formula	symmetry	system	experimental value	functional	remark	result
PbZn2PSb	P4mm, no. 99	-	-	PET-OMAD-S (machine-learned potential)	-	lowest q = 0 optical phonon frequency ν_opt (minus sign if imaginary) 25.05 cm⁻¹
RbAu4Tl6	P-6m2	-	-	PBEsol+D3	doubtful: it includes the strain energy of another functional's geometry	E_f -0.08 eV per atom
Cs3BrI2	C2/m, no. 12	-	-	DFT-PBEsol	-	bulk elastic modulus 14 GPa
Hf2VN3	P2/m, no. 10	-	-	MACE-MPA-0 (machine-learned potential)	-	arithmetic mean of the Voigt and Reuss shear moduli 115.3 GPa; VRH-averaged elastic modulus E 298.0 GPa; νH 0.293; polycrystalline longitudinal elastic wave velocity vl 5.874 km s⁻¹; polycrystalline shear wave velocity 3.180 km s⁻¹; Debye temperature derived from elastic moduli 476.2 K
Au	-	-	volume = 16.88 Å³/atom (293 K, diffraction)	DFT-r2SCAN	-	volume per atom 17.5 Å³ per atom
Na2Ti8CrO19	C2/m, no. 12	-	-	PBE+U	-	maximum atom-resolved spin moment 2.400 μ_B
tetragonal NiZn	-	-	-	DFT-PBEsol	-	C13 155.3 GPa; C33 201.3 GPa; C44 122.3 GPa; νH 0.315; polycrystalline longitudinal elastic wave velocity vl 5.473 km s⁻¹; polycrystalline shear wave velocity 2.844 km s⁻¹
PdAuSn8	C222	-2% biaxial strain in the (001) plane	-	DFT-PBE	-	computed band gap 0.00 eV
CdMnS2	P-3m1, no. 164	-	-	SevenNet-l3i5 (machine-learned potential)	not the ground state	bulk elastic modulus 71 GPa
AuInSe2	P3m1, no. 156	-	-	DFT-PBEsol	-	volume per atom 27.5 Å³ per atom
Sc2F3Cl3	P-6m2, no. 187	-	-	DFT-PBEsol	doubtful	mean NN distance 2.310 angstrom; cell length a 4.375 angstrom; c lattice constant 7.360 angstrom; ⟨d⟩ from the Sc site to its 5 NNs 2.411 angstrom
Ba3SrSn4O12	Pmm2	-2.4% uniaxial strain along [100]	-	DFT-PBEsol	-	maximum first-shell bond length around strontium 3.258 angstrom; mean transverse strain ε_trans 0.600 %
ordered AlP0.25As0.5Sb0.25	Pmm2, no. 25	under biaxial strain of +2% in the (001) plane	-	HSE06@PBE	-	computed Eg (direct) 1.456 eV
Pt3Cd	Pm-3m, no. 221	in the unit cell of Pt3Zn	-	DFT-PBEsol	-	mean NN distance 2.740 angstrom; ⟨d⟩ from the Cd site to its 12 NNs 2.740 angstrom
Li3AuBr4	I4/mmm, no. 139	in the unit cell of Li3AuCl4	-	DFT-PBE	-	computed band gap 0.00 eV
Hf2Mo2C3	R3m, no. 160	under biaxial strain of +1% in the (11-20) plane	-	DFT-PBE	-	volume per atom 12.9 Å³ per atom